Task: estimate the r²SCAN result for Sc2ZrAlC (#123).
Answer: incompressibility 118 GPa

Q: What does PET-OMAD-S (machine-learned potential) give for SnGePb3Si3 (#8)?
A: The incompressibility is 46 GPa.

Q: What does r²SCAN give for Sr2RhAuC (#123)?
A: The incompressibility is 69 GPa.

Q: What does PBEsol give for VRh2Pt (#40)?
A: The incompressibility is 287 GPa.

Measurements on MnRhP (P-62m) find a bulk modulus of 213.5 GPa (high-pressure X-ray diffraction).
Q: What does r²SCAN give for MnRhP (#62)?
A: The incompressibility is 155 GPa.

Task: estimate the PBEsol result for KRhTe2 (R3m).
Answer: incompressibility 45 GPa

Q: What does SevenNet-0 (machine-learned potential) give for Ag2SiTe3 (#36)?
A: The incompressibility is 37 GPa.

Q: What does SevenNet-l3i5 (machine-learned potential) give for CsVCl6 (F-43m)?
A: The incompressibility is 5 GPa.

Experiment gives HgSe (F-43m) a bulk modulus of 51.66 GPa (ultrasonic elastic constants).
Task: estimate the MACE-MPA-0 (machine-learned potential) result for HgSe (#36).
Answer: incompressibility 40 GPa

Task: estimate the PET-OMat-S (machine-learned potential) result for Nb4AuAlC2 (#187).
Answer: incompressibility 170 GPa

Q: What does PBEsol give for Y2IrGe (#11)?
A: The incompressibility is 98 GPa.

Task: estimate the r²SCAN result for Ag2SbTe2Se (#36).
Answer: incompressibility 23 GPa

Q: What does PBEsol give for Mg4CuIn (#15)?
A: The incompressibility is 46 GPa.

Task: estimate the rVV10 result for SnPbCd2Br4I4 (P-1) (remark: doubtful: it relaxed to a cell whose proportions differ from the given one's by over 8%).
Answer: incompressibility 19 GPa

When Cr2GaC (MAX phase, P63/mmc) is measured, the bulk modulus is 188 GPa.
Q: What does SevenNet-0 (machine-learned potential) give for Cr2GaC (#166)?
A: The incompressibility is 147 GPa.

Q: What does WC give for NaBaSrO6I (#216)?
A: The incompressibility is 88 GPa.